As₂CeRu₂ (I4/mmm), under biaxial strain of -1% in the (001) plane by PET-OMat-S (machine-learned potential) -> energy relative to the unstrained structure 2.412 meV/atom, average in-plane stress (tensile positive) -2.101 GPa
VSe<sub>5</sub> (Cmcm), NM calculation by r2SCAN+D3(BJ) -> a-axis lattice constant 3.441 angstrom, lattice constant b 13.31 angstrom, c-axis lattice parameter 12.18 angstrom, mass density 5.307 g/cm^3, average nearest-neighbor distance ⟨d<sub>NN</sub>⟩ 2.457 angstrom
C7H8Cl2O4 (C2), at 8 GPa by MACE-MPA-0+D3(BJ) (machine-learned potential) -> atomic volume 9.2 Å³/atom; vs observed: C7H8Cl2O4 (C2) at ambient pressure: volume = 11.42 Å³/atom (100 K, diffraction)
alpha-cristobalite germanium oxide by M11-L -> average electron effective mass 0.47 mₑ
WCo4Pt (F-43m) by DFT (r2SCAN) (remark: doubtful; without LO-TO splitting) -> highest-frequency Γ mode without LO–TO splitting 380 1/cm
Ni<sub>4</sub>AuIn (C2/m), same cell size and shape as Pd<sub>4</sub>AuIn by vdW-DF-C09 -> calculated energy gap 0.00 eV
Rb<sub>2</sub>Ag<sub>2</sub>HfSe<sub>4</sub> (C222) by hybrid DFT (HSE06) (remark: doubtful: it includes the strain energy of another functional's geometry) -> formation energy from the elements -1.12 eV/atom
Ru<sub>3</sub>ZnSi<sub>2</sub> (P4/mmm) by DFT (r2SCAN) -> a-axis lattice constant 2.917 angstrom, c-axis lattice parameter 8.978 angstrom, mass density 9.232 g/cm^3, average nearest-neighbor distance ⟨d<sub>NN</sub>⟩ 2.498 angstrom, distance from zinc to the closest atom in its first coordination shell 2.649 angstrom, maximum first-shell bond length around zinc 2.976 angstrom
Ag<sub>2</sub>SnS<sub>2</sub>Te (Cmc2<sub>1</sub>), uniaxial strain ∥ [100]: +0.5% by SCAN0 -> calculated energy gap 1.99 eV
PtNi<sub>2</sub>CuCo<sub>4</sub> (P4mm) by DFT (PBEsol) (remark: without LO-TO splitting) -> highest-frequency Γ mode without LO–TO splitting 278 1/cm
MnCoGe (I4mm) by DFT (PBEsol) -> single-crystal elastic constant C13 164.3 GPa, single-crystal elastic constant C33 231.2 GPa, single-crystal elastic constant C44 92.74 GPa, highest spin moment of any atom 2.136 μB, MCA energy (positive for easy-axis anisotropy) 0.131 meV/atom, magnetocrystalline anisotropy constant K (K > 0 for an easy axis) 1.809 MJ/m³; vs observed: MnCoGe (hexagonal Ni2In-type, P63/mmc): ordered moment = 2.4 μB (for Mn, NMR)
C<sub>4</sub>H<sub>3</sub>N<sub>3</sub> (Pc) by r2SCAN+D3(BJ) (remark: doubtful) -> hole effective mass m<sub>h</sub>* harmonically averaged over directions 5.734 mₑ
Sr<sub>2</sub>Ca<sub>2</sub>Si<sub>3</sub>GeN<sub>4</sub> (Pm) by DFT-LDA -> average DOS within approximately ±0.4 eV of the Fermi level 0.195 states/eV per atom
Ga<sub>2</sub>AlB<sub>2</sub>N<sub>5</sub> (R3m), P = 6 GPa by hybrid DFT (HSE06) -> calculated energy gap 4.01 eV
Pd<sub>5</sub>Pt (P-62m) by HSEsol -> atomic volume 14.5 Å³/atom
CIN (P4/nmm) by PET-MAD-S 1.6+D3(BJ) (machine-learned potential) -> single-crystal elastic constant C11 6.06 GPa, single-crystal elastic constant C12 8.60 GPa, single-crystal elastic constant C13 5.07 GPa, single-crystal elastic constant C33 86.18 GPa, single-crystal elastic constant C44 5.08 GPa
Ca2Al3Ga5 (Amm2), +1% biaxial strain in the (010) plane by hybrid DFT (HSE06) -> average DOS within approximately ±0.2 eV of the Fermi level 0.192 states/eV per atom
CuCdHgGaS<sub>4</sub> (I-4) by DFT (PBEsol) -> atomic volume 21.4 Å³/atom
Ga<sub>3</sub>NAs<sub>2</sub> (P3m1), same cell size and shape as Ga<sub>3</sub>NP<sub>2</sub> by DFT (r2SCAN) -> average DOS within approximately ±0.4 eV of the Fermi level 0.064 states/eV per atom
TaMo<sub>8</sub> (I4/mmm) by EAM (force field) -> lowest optical phonon frequency at Γ (imaginary shown as negative) 112.6 1/cm
SiGeO<sub>4</sub> (P2<sub>1</sub>/c) by MACE-MPA-0 (machine-learned potential) -> formation energy from the elements -2.27 eV/atom
SrLa<sub>2</sub>Cu<sub>3</sub>Ag<sub>3</sub> (P-62m) by WC -> average DOS within approximately ±0.2 eV of the Fermi level 0.651 states/eV per atom
Zr<sub>8</sub>Co<sub>3</sub>Cu (C222), (010) biaxial strain, ε = +1% by vdW-DF2 -> average DOS within approximately ±0.4 eV of the Fermi level 1.362 states/eV per atom, energy relative to the unstrained structure 0.950 meV/atom, average in-plane stress (tensile positive) 0.860 GPa
VReFe<sub>4</sub> (F-43m), (001) biaxial strain, ε = +2% by DFT-LDA -> energy relative to the unstrained structure 13.70 meV/atom, average in-plane stress (tensile positive) 9.678 GPa
MnB2 (P6/mmm), +2.4% uniaxial strain along [0001] by MACE-MPA-0 (machine-learned potential) -> energy relative to the unstrained structure 2.571 meV/atom, uniaxial stress (+ tensile, − compressive) 4.741 GPa
Ba<sub>3</sub>Hf<sub>2</sub>Se<sub>7</sub> (I4/mmm) by PET-OMat-S (machine-learned potential) -> single-crystal elastic constant C44 19.64 GPa, ν<sub>VRH</sub> 0.287, aggregate compressional wave velocity V<sub>P</sub> 3.752 km/s, S-wave velocity of the polycrystalline material 2.050 km/s, Debye characteristic temperature from elastic data 217.8 K
Al<sub>2</sub>Zr<sub>2</sub>TeSe (P4mm), (110) biaxial strain, ε = +2% by DFT-LDA -> average DOS within approximately ±0.2 eV of the Fermi level 0.684 states/eV per atom, energy relative to the unstrained structure 4.994 meV/atom, average in-plane stress (tensile positive) 1.967 GPa
HfZr<sub>2</sub>Cu (P4/mmm) by DFT (PBEsol) -> a-axis lattice constant 3.137 angstrom, c-axis lattice parameter 7.852 angstrom, mass density 9.124 g/cm^3, average nearest-neighbor distance ⟨d<sub>NN</sub>⟩ 2.897 angstrom
Cs<sub>2</sub>ZnSi (Cmcm) by PET-OMat-S (machine-learned potential) -> atomic volume 39.4 Å³/atom
Sr<sub>2</sub>InBiO<sub>2</sub>Te<sub>3</sub> (Cm) by r2SCAN+rVV10 -> calculated energy gap 0.55 eV
HMnOBr (Cmc2<sub>1</sub>) by DFT (r2SCAN) -> formation energy from the elements -1.41 eV/atom
Nb3TeI7 (P3m1) by TASK -> average electron effective mass 1.14 mₑ